Crystal	Space group	Case	Functional	V/N [A^3/atom]	expt.
VTaCS₂	P3m1	-	rVV10	15	-
ScTiRu	P-62m	-	PET-OMat-S (machine-learned potential)	18	-
C₆H₆N₂O₂Te	P1̄	+1% (001) biaxial strain	rVV10	12	-
AgAlSe₂	P4̄m2	+3% (001) biaxial strain	r²SCAN	25	unstrained AgAlSe2 (I-42d): volume 23.83 Å³/atom (diffraction)
Pb₅HgSe₆	C2/m	-	HSE06	28	-
CsFeSb	P4/nmm	under 4 GPa	MACE-MPA-0 (machine-learned potential)	27	-
PtRh₃Al	Imm2	-	HISS	14	-
WInO₄	P3̄m1	-2% (101̄0) biaxial strain	HSE06	18	-
Pt₃ZnPbSb	Amm2	-	SevenNet-l3i5 (machine-learned potential)	21	-
HfZr₃Se₆Te₂	P3m1	under 4.5 GPa	rev-vdW-DF2	24	-
hcp Cu	-	-	LDA	11	Cu (Fm-3m): volume 11.81 Å³/atom (diffraction)
Ba₃GeO₅	P4̄3m	-	HSE06	19	-
TaPtSi	Pnma	-	PBEsol	15	-
Ta₆W₅Nb	Immm	-	HISS	17	-
NaMg₃CdP₃	Pmm2	-	PBEsol	22	-
SiBr₃At	Pmn2₁	-	rev-vdW-DF2	37	-
C₁₈H₁₆N₂O₄	P1̄	-	HSE06+D3	10	volume 9.92 Å³/atom (293 K, diffraction)
U2O2Cl5	Cmmm	-	r²SCAN	27	-
InAl7N2Sb6	Pmm2	-	PET-OMAD-S (machine-learned potential)	23	-
MnPtSi2	P21	no spin	PBEsol	13	-
CuHf	Pm3̄m	-	LDA	16	-
HfGe₂	Cmcm	-	PBEsol	17	volume 18.03 Å³/atom (diffraction)
MoTe₂	P6₃mc	-	SCAN+rVV10	25	MoTe2 (P63/mmc): volume 24.96 Å³/atom (diffraction)
Sb2InSn	Cmmm	-	PBEsol	28	-